Simulation summary

compound; symmetry; system; method; remark; result; experimental value
KCsO; No. 129; -; r2SCAN meta-GGA; -; formation energy -1.0 eV/atom; -
InAl₃P₂Sb₂; No. 8; (001)-plane biaxial strain: -1%; SevenNet-0 (machine-learned potential); -; volume 26 Å³/atom; -
In₃Ge₂Bi₂; No. 12; -; DFT (PBEsol); -; lowest optical phonon at the zone centre (negative if imaginary) 26.93 cm⁻¹; -
AlGaNb2O8; Cm; -; DD-r2SCANH+SOC; -; calculated smallest direct gap 6.421 eV; -
LiYPdGe; No. 216; -; PET-OMat-S (machine-learned potential); -; "lowest optical phonon at the zone centre (negative if imaginary) 126.8 cm⁻¹; mean lattice thermal conductivity at 300 K 2.039 W/(m K); mean lattice thermal conductivity at 300 K with a single isotope of each element 2.084 W/(m K)"; -
L10 NiFe; No. 123; +3% uniaxial strain parallel to [100]; DFT-LDA; -; calculated band gap 0.0 eV; -
AgAlS2; R-3m; -; SOGGA; -; calculated band gap 1.5 eV; AgAlS2 (I-42d): band gap = 3.13 eV (single crystal, room-temperature gap)
Ti₃WAl₂; No. 123; -; DFT (PBEsol); without LO-TO splitting; highest zone-center phonon frequency 330 cm-1; -
Y3In3Bi2O14; C2; -; r2SCAN meta-GGA; doubtful: the cell and its end members may not have kept one structure; energy of mixing from Y3BiO7 and In3BiO7 in the Cmcm structure 9.273 meV/atom; -
TaNbO₂Br₄I₂; No. 8; -; DFT (PBEsol); doubtful: it includes the strain energy of another functional's geometry; energy of mixing from NbOBr2I and TaOBr2I in the C2/m structure -0.114 meV/atom; -
Cs3RbAg2P2; Pm; -; r2SCAN meta-GGA; -; mean distance from the Ag site to its 2 nearest neighbours 2.448 Å; -
SrAgIn₂; No. 160; -; MS0; -; formation energy -0.4 eV/atom; -